DFT results

Sn4GeTe5 (I4/mmm) by PBEsol => formation energy -0.24 eV/atom
PbBi2O6 (P-31m) by r2SCAN+rVV10 (remark: doubtful: it includes the strain energy of another functional's geometry) => formation energy -1.07 eV/atom
Sc5Sb4Se (I4/m) by WC => formation energy -1.15 eV/atom
Pd2InTe (P-6m2) by BLYP => formation energy -0.37 eV/atom
Lu6ZnIn2 (P-62m) by PET-OMat-S (machine-learned potential) => formation energy -0.27 eV/atom
ZrRhAu (I4mm) by vdW-DF-cx (remark: doubtful: it includes the strain energy of another functional's geometry) => formation energy -0.69 eV/atom
CaIn2SrCl6 (R3) by LDA (remark: doubtful: it includes the strain energy of another functional's geometry) => formation energy -1.88 eV/atom
C8H10N2Se6 (P1) by HSE06+D3(BJ) (remark: doubtful: it includes the strain energy of another functional's geometry) => formation energy 0.20 eV/atom
HfTiO4 (Pc) by PBEsol => formation energy -3.41 eV/atom; vs measured: HfTiO4 (orthorhombic alpha-PbO2 type, disordered, Pbcn): formation enthalpy = -2034 kJ/mol (powder, 298 K, oxide-melt solution calorimetry with tabulated oxide enthalpies)
AuS2Cl (C2221) by rev-vdW-DF2 => formation energy -0.23 eV/atom
YAgCuPb (F-43m) by WC => formation energy -0.21 eV/atom
InAl5P2As4 (P3m1) by SCAN (remark: doubtful: it includes the strain energy of another functional's geometry) => formation energy -0.58 eV/atom
Pt8GaGe2 (Immm) by HSE06 => formation energy -0.49 eV/atom
ZrGa6 (Fm-3m) by HSE06 => formation energy -0.26 eV/atom
Cs2FeH4 (I4/mmm) by PBEsol => formation energy 0.06 eV/atom
RhNiAl2 (Fm-3m) by MACE-MPA-0 (machine-learned potential) => formation energy -0.83 eV/atom
Cr3Pd (Pm-3n) by PBEsol => formation energy 0.20 eV/atom
scheelite-type BaWO4 (I41/a), relaxed from I41/a by OFR2 => formation energy -2.70 eV/atom; vs measured: formation enthalpy = -1703 kJ/mol (298 K)
MgHgMn2Te4 (R3m) by r2SCAN (remark: not the ground state) => formation energy -0.59 eV/atom
Ti2Ni4ZnAl (P-3m1) by PBEsol => formation energy -0.46 eV/atom
wurtz-stannite Ag2HgGeS4 (Pmn21) by WC (remark: doubtful: it includes the strain energy of another functional's geometry) => formation energy -0.31 eV/atom
NbCo8 (I4/mmm) by PBEsol => formation energy 0.00 eV/atom
Zr2VGe6 (C222) by r2SCAN+SOC => formation energy -0.36 eV/atom
half-Heusler ThRhSb by HSE06 => formation energy -1.36 eV/atom